Formula & Space group & Theory & Bulk elastic modulus [GPa] & lab value \\
\hline
triclinic Cs$_4$Ba$_4$Ni$_{11}$Cu$_5$SiAs$_{15}$ & P1, triclinic & r2SCAN meta-GGA & 49 & - \\
tetragonal PbZr$_3$O$_8$ & I$\bar{4}$2m, tetragonal & r2SCAN meta-GGA & 178 & - \\
tetragonal Ba$_2$YO$_3$ & P4/nmm, tetragonal & r2SCAN+rVV10 & 45 & - \\
rhombohedral Mg$_2$Ti$_3$Pd$_{23}$ & R$\bar{3}$m, rhombohedral & r2SCAN meta-GGA & 175 & - \\
MoO3 & Pmc21 & r2SCAN meta-GGA & 32 & - \\
hexagonal HfN & P6$_3$/mmc, hexagonal & r2SCAN meta-GGA & 274 & HfN (Fm-3m): bulk modulus 260 GPa \\
rhombohedral Ni$_5$Pt$_3$O$_{12}$ & R3c, rhombohedral & r2SCAN+U & 209 & - \\
triclinic CsRbLa$_2$Th$_2$Ti$_2$O$_{12}$ & P1, triclinic & r2SCAN meta-GGA & 129 & - \\
triclinic HgIn$_{15}$O$_{24}$ & P1, triclinic & r2SCAN meta-GGA & 164 & - \\
monoclinic Ba$_7$Ca$_8$AgO$_{16}$ & Pm, monoclinic & r2SCAN meta-GGA & 80 & - \\
cubic Tl$_2$Ce$_2$O$_7$ & Fd$\bar{3}$m, cubic & r2SCAN meta-GGA & 160 & - \\
tetragonal LaPd$_6$Sn & P4/mmm, tetragonal & r2SCAN meta-GGA & 138 & - \\
rhombohedral ordered Mg$_{0.5}$Cd$_{0.5}$Te & R32, rhombohedral & r2SCAN+rVV10 & 31 & - \\
cubic Co$_2$WAl & Fm$\bar{3}$m, cubic & r2SCAN meta-GGA & 234 & - \\
triclinic CrV$_2$O$_4$ & P1, triclinic & r2SCAN meta-GGA & 159 & - \\
trigonal Ba$_8$Zr$_3$Ta$_4$O$_{24}$ & P$\bar{3}$m1, trigonal & r2SCAN meta-GGA & 138 & - \\
monoclinic Cu$_3$Cr$_2$IrO$_6$ & C2/m, monoclinic & r2SCAN meta-GGA & 177 & - \\
post-perovskite CaPtO$_3$ & - & r2SCAN+rVV10 & 176 & - \\
monoclinic Cu$_2$Ti$_6$O$_{13}$ & C2/m, monoclinic & r2SCAN+U & 174 & - \\
CsPd2AlGe & P4/nmm & r2SCAN+rVV10 & 26 & - \\
Ac8Pd9Se12 & I-42d & r2SCAN meta-GGA & 72 & - \\
Al4C3 & R-3c & r2SCAN meta-GGA & 139 & Al4C3 (R-3m): bulk modulus 233 GPa \\
Tl2Si4O9 & P63/m & r2SCAN+rVV10 & 110 & - \\
tetragonal Ir$_{10}$Cu$_4$Au$_{16}$Be$_{10}$Al$_5$ & I4/m, tetragonal & r2SCAN meta-GGA & 184 & - \\
tetragonal Mo$_2$GaB$_2$ & I$\bar{4}$m2, tetragonal & r2SCAN meta-GGA & 257 & - \\
K5LaBi4Te10 & C2/m & r2SCAN+rVV10 & 30 & - \\
2H-TaS2 & P63/mmc & r2SCAN+rVV10 & 55 & - \\
orthorhombic FeVW$_6$Se$_{16}$ & Amm2, orthorhombic & r2SCAN meta-GGA & 34 & - \\
orthorhombic BiIn$_2$O$_2$F$_5$ & Cmc2$_1$, orthorhombic & r2SCAN+rVV10 & 117 & - \\
rhombohedral Ga$_2$SiS$_2$ & R3m, rhombohedral & r2SCAN+D4 & 39 & - \\
tetragonal Ti$_2$Au$_2$Zn & I4/mmm, tetragonal & r2SCAN meta-GGA & 144 & - \\
orthorhombic Cs$_2$HfO$_3$ & Cmcm, orthorhombic & r2SCAN meta-GGA & 48 & - \\